[BEEF-vdW] rock-salt lithium chloride (Fm-3m): longitudinal speed of sound = 5.43 km/s, transverse speed of sound = 3.22 km/s, Debye temperature = 409 K [experiment: longitudinal speed of sound 5.17 km/s (rock salt, 300 K, Hill average of measured single-crystal constants, ultrasonic pulse), transverse speed of sound 3.058 km/s (298 K), Debye temperature 422 K (calorimetric, low-temperature limit)]
[BEEF-vdW] yttrium gallium garnet (Ia-3d): longitudinal speed of sound = 6.80 km/s, transverse speed of sound = 3.80 km/s, Debye temperature = 549 K [experiment: Debye temperature 584 K (garnet, single crystal, from elastic constants, from measured elastic constants, Brillouin scattering)]
[BLYP] potassium fluoride (Fm-3m): longitudinal speed of sound = 4.61 km/s, transverse speed of sound = 2.66 km/s, Debye temperature = 320 K [experiment: longitudinal speed of sound 4.63 km/s (NaCl structure, polycrystal, derived from elastic constants and density, VRH average), transverse speed of sound 2.55 km/s (rock salt, polycrystal), Debye temperature 336 K (calorimetric, low-temperature limit)]
[revPBE+D3] rock-salt KCl (Fm-3m): longitudinal speed of sound = 3.85 km/s, transverse speed of sound = 2.17 km/s, Debye temperature = 218 K [experiment: longitudinal speed of sound 3.928 km/s (rock salt, single crystal, 297 K, Hill average of single-crystal elastic constants, resonance), transverse speed of sound 2.182 km/s (rock salt, 298 K, Hill average from single-crystal elastic constants, ultrasonic pulse), Debye temperature 230 K (low-temperature value)]
[SCAN] B32 LiIn: longitudinal speed of sound = 3.61 km/s, transverse speed of sound = 2.09 km/s, Debye temperature = 246 K
[r²SCAN+D3] tetraindium triselenide (Pnnm): longitudinal speed of sound = 3.09 km/s, transverse speed of sound = 1.75 km/s, Debye temperature = 189 K [experiment: longitudinal speed of sound 3.15 km/s (polycrystal, ultrasonic measurement), transverse speed of sound 1.81 km/s (polycrystal, ultrasonic measurement), Debye temperature 198 K (from elastic constants, ultrasonic pulse-echo)]
[PBEsol] LaTe3 (Cmcm): longitudinal speed of sound = 3.07 km/s, transverse speed of sound = 1.76 km/s, Debye temperature = 171 K [experiment: Debye temperature 180.4 K (single crystal, calorimetric, relaxation calorimetry)]
[PBE] body-centered cubic niobium: longitudinal speed of sound = 4.95 km/s, transverse speed of sound = 1.80 km/s, Debye temperature = 225 K [experiment: longitudinal speed of sound 4.92 km/s (polycrystal, 293 K), transverse speed of sound 2090 m/s, Debye temperature 276 K (bcc, calorimetric)]